Calculated properties

Within r²SCAN+U, Li3Ni2O6Ru [C2/m, no. 12] is found to have a maximum sphere-projected spin moment of 1.64 μB. CrMoSe4 [P-6m2, no. 187] was studied in r²SCAN+rVV10, where its maximum sphere-projected spin moment equals 2.18 μB. Within r²SCAN+rVV10, Na2PaSe4Y [P2/m, no. 10] is found to have a maximum sphere-projected spin moment of 1.33 μB. Mg3O16V8Zn [C2, no. 5] was studied in r²SCAN+U, where its maximum sphere-projected spin moment equals 1.50 μB and its ΔE (lowest non-altermagnetic order minus lowest altermagnetic order) equals -2.6 meV per magnetic atom. CrTe8Zr3 [R-3m, no. 166] was studied in r²SCAN+rVV10, where its maximum sphere-projected spin moment equals 3.10 μB. Within r2SCAN, MoSn2Ti3 [Cmmm, no. 65] is found to have a maximum sphere-projected spin moment of 0.35 μB. Within r2SCAN, Fe3MgMn3P4 [P-6m2, no. 187] is found to have a maximum sphere-projected spin moment of 2.61 μB. AmBa2Cu3O6 [P4/mmm, no. 123] was studied in r²SCAN+U, where its maximum sphere-projected spin moment equals 5.43 μB. Ca2IrMgO6 [C2/m, no. 12] was studied in r2SCAN, where its maximum sphere-projected spin moment equals 1.13 μB. BaLaNiS3 [Cmcm, no. 63] was studied in r²SCAN+rVV10, where its maximum sphere-projected spin moment equals 0.85 μB. MnO11P4 [P21/c, no. 14] was studied in r²SCAN+U, where its maximum sphere-projected spin moment equals 4.29 μB and its ΔE (lowest non-altermagnetic order minus lowest altermagnetic order) equals 0.0 meV per magnetic atom. Within r²SCAN+U, F6FrMnZn [Imma, no. 74] is found to have a maximum sphere-projected spin moment of 3.31 μB and a ΔE (lowest non-altermagnetic order minus lowest altermagnetic order) of -0.9 meV per magnetic atom. Within r2SCAN, Co3Mg2P [P63/mmc, no. 194] is found to have a maximum sphere-projected spin moment of 1.58 μB. Within r2SCAN, Cr2Na2S6Sn [C2/m, no. 12] is found to have a maximum sphere-projected spin moment of 2.76 μB. CCaMn2Si2 [P4/mmm, no. 123] was studied in r2SCAN, where its maximum sphere-projected spin moment equals 2.49 μB and its ΔE (lowest non-altermagnetic order minus lowest altermagnetic order) equals -131 meV per magnetic atom. Within r²SCAN+U+rVV10, CaCl6CrTl [P-31c, no. 163] is found to have a maximum sphere-projected spin moment of 2.75 μB. Within r²SCAN+U, CoF6Sr [C2/m, no. 12] is found to have a maximum sphere-projected spin moment of 0.89 μB. Cu2O3Zn [Pmmn, no. 59] was studied in r²SCAN+U, where its maximum sphere-projected spin moment equals 0.63 μB and its ΔE (lowest non-altermagnetic order minus lowest altermagnetic order) equals -60 meV per magnetic atom. Tl2WBr6 [I4/m] was studied in r²SCAN+U+rVV10, where its maximum sphere-projected spin moment equals 1.39 μB. As2Co8O16Te [P21/c, no. 14] was studied in r²SCAN+U, where its maximum sphere-projected spin moment equals 2.60 μB and its ΔE (lowest non-altermagnetic order minus lowest altermagnetic order) equals -1.8 meV per magnetic atom. Within r2SCAN, Au5Mn3 [P4/mmm, no. 123] is found to have a maximum sphere-projected spin moment of 4.17 μB. Cs2NiO2 [I4/mmm] was studied in r²SCAN+U+rVV10, where its maximum sphere-projected spin moment equals 1.34 μB. Within r²SCAN+U+rVV10, KMoCl6 [C2/c] is found to have a maximum sphere-projected spin moment of 0.77 μB, a mean spin-splitting energy over the uppermost 1 eV of the occupied bands of 0.017 eV, an average spin splitting in the lowest 1 eV of unoccupied states of 0.047 eV and a ΔE (lowest non-altermagnetic order minus lowest altermagnetic order) of 0.2 meV per magnetic atom. F12MnMo2 [P-1, no. 2] was studied in r²SCAN+U+rVV10, where its maximum sphere-projected spin moment equals 4.22 μB. InMoO4Zn [Imma, no. 74] was studied in r²SCAN+U, where its maximum sphere-projected spin moment equals 1.76 μB and its ΔE (lowest non-altermagnetic order minus lowest altermagnetic order) equals -1.6 meV per magnetic atom. Within r²SCAN+rVV10, MnRb2S4Ti [Fddd, no. 70] is found to have a maximum sphere-projected spin moment of 3.96 μB. Within r2SCAN, L12 GeMn3 is found to have a maximum sphere-projected spin moment of 3.51 μB. Experimentally, it has an ordered moment of 0.87 μB (powder, for Mn, saturation magnetisation per Mn). Rb2MnTeO6 [P-31c] was studied in r²SCAN+U, where its maximum sphere-projected spin moment equals 2.69 μB. FePd3Sb8 [R-3] was studied in r2SCAN, where its maximum sphere-projected spin moment equals 2.39 μB. Cs2IrO4Tl2 [C2/m, no. 12] was studied in r²SCAN+rVV10, where its maximum sphere-projected spin moment equals 1.12 μB. Within r²SCAN+U, Cl2CoO6Se2Sr2 [P21/c, no. 14] is found to have a maximum sphere-projected spin moment of 2.62 μB and a ΔE (lowest non-altermagnetic order minus lowest altermagnetic order) of -2.4 meV per magnetic atom. Within r²SCAN+U, Co3CuO16P4 [Pm, no. 6] is found to have a maximum sphere-projected spin moment of 3.01 μB.